Simulation summary

With EV93, we obtain for V2AlC [R3m] a N(E) within ~0.2 eV of EF of 0.542 states/eV per atom and an average Fermi velocity of 3.199 10⁵ m/s.
Calculations on Pd3In2 [P-3m1] with LDA (VWN) yield a N(E) within ~0.2 eV of EF of 0.487 states/eV per atom.
With PBEsol+D3, we obtain for SrCuTeF [P4/nmm] a V/N of 19.6 Å3/atom.
Calculations on BaAuSn3 [I4mm] (-2% biaxial strain in the (001) plane) with r2SCAN yield an a of 4.958 angstrom, a lattice constant c of 11.40 angstrom, a mass per unit volume of 8.183 g/cm3, an average nearest-neighbour interatomic distance of 2.943 angstrom, a min. Ba–1NN distance of 3.688 angstrom and a distance from barium to the furthest atom in its first coordination sphere of 4.556 angstrom. When unstrained BaAuSn3 (I4mm) is measured, a = 4.997, c = 11.111 Å (293 K, diffraction).
Calculations on In5AsSb4 [R-3m] (P = 2 GPa) with vdW-DF2 yield a N(E) within ~0.2 eV of EF of 0.636 states/eV per atom.
With PBEsol, we obtain for In3Ga3PSb5 [Pm] (+0.8% [001] uniaxial strain) a V/N of 30.1 Å3/atom.
With PBEsol, we obtain for KNbO3 [P4mm] (+1.8% shear strain between [110] and [001]) a strain-induced change in total energy of 0.237 meV per atom and a shear stress component of 1.313 GPa.
With HSE06, we obtain for Y2Sn3Si2 [C2/m] a N(E) within ~0.2 eV of EF of 0.403 states/eV per atom, a G_VRH of 22.16 GPa, an E_Hill of 59.32 GPa, a VRH Poisson's ratio of 0.338, a vL (polycrystal) of 3.893 km/s and a shear sound speed (polycrystalline) of 1.924 km/s.
Calculations on Ta3Ni [Pm-3n] (constrained to the Ta3Pd lattice) with PBEsol yield a theoretical band gap of 0.00 eV.
Calculations on Co6SiSb [P4/mmm] with MVS yield a theoretical band gap of 0.00 eV.
With r2SCAN, we obtain for Mn3FePt4 [P4/mmm] (remark: not the ground state) an a of 2.880 angstrom, a lattice constant c of 14.21 angstrom, a mass per unit volume of 14.11 g/cm3 and an average nearest-neighbour interatomic distance of 2.693 angstrom.
With LDA, we obtain for SnZrS3Te [P3m1] a V/N of 23.3 Å3/atom.
Calculations on Nb2CoIrCu8 [P-4m2] (constrained to the Nb2CoIrNi8 lattice) with PBEsol+DMFT yield a theoretical band gap of 0.00 eV.
Calculations on ZnSn2O5 [C2/c] (constrained to the ZnGe2O5 lattice) with HSE06 yield a theoretical min. direct gap of 3.381 eV.
With vdW-DF2, we obtain for Al2B3N3As2 [R3m] a V/N of 12.2 Å3/atom.
Calculations on HfZr3SnO10 [R3m] with LDA yield an electron band mass of 1.77 m₀.
With PBEsol, we obtain for Ta3Cu5 [Cmmm] (on the lattice of Ta3Co5) a N(E) within ~0.2 eV of EF of 0.746 states/eV per atom.
With PBEsol, we obtain for Mn2FeCoC4 [I-4] (-1.2% [001] uniaxial strain) an average lateral strain of 0.478 %.
Calculations on W2ZnC [R-3m] with PBEsol yield a V/N of 12.8 Å3/atom.
Calculations on cuprite (Cu2O) ([110]–[001] shear strain: +4.5%) with HSE06 yield a theoretical band gap of 1.91 eV. In the lab, unstrained Cu2O (Pn-3m) shows a band gap of 2.2 eV (direct).
Calculations on In2SnTe [Pmn2_1] with PBEsol yield a formation enthalpy of -0.07 eV/atom.
Calculations on RbCaSbBr6 [P312] with PBEsol (remark: without LO-TO splitting) yield a highest optical phonon frequency at Γ of 214 cm⁻¹.
Calculations on BaSrGa6AlIn [Imm2] (biaxial ε∥ = -1%, (010) plane) with r2SCAN yield a distance from indium to the furthest atom in its first coordination sphere of 2.788 angstrom and a lattice strain Δd/d0 of the (010) planes of 1.029 %.
Calculations on Fe3Si [Fm-3m] with HSE06 yield a formation enthalpy of -0.11 eV/atom. In the lab, it shows a formation enthalpy of -81 kJ/mol.